| Compound | Space group | System | Method | Electron affinity χ [eV] | measured |
|---|---|---|---|---|---|
| zinc-blende ZnSe | F-43m, cubic | (110) surface, t_film = 8.0 Å | DFT-r2SCAN | 3.56 | electron affinity = 4.12 eV ((110) face, photoemission ionisation energy minus band gap) |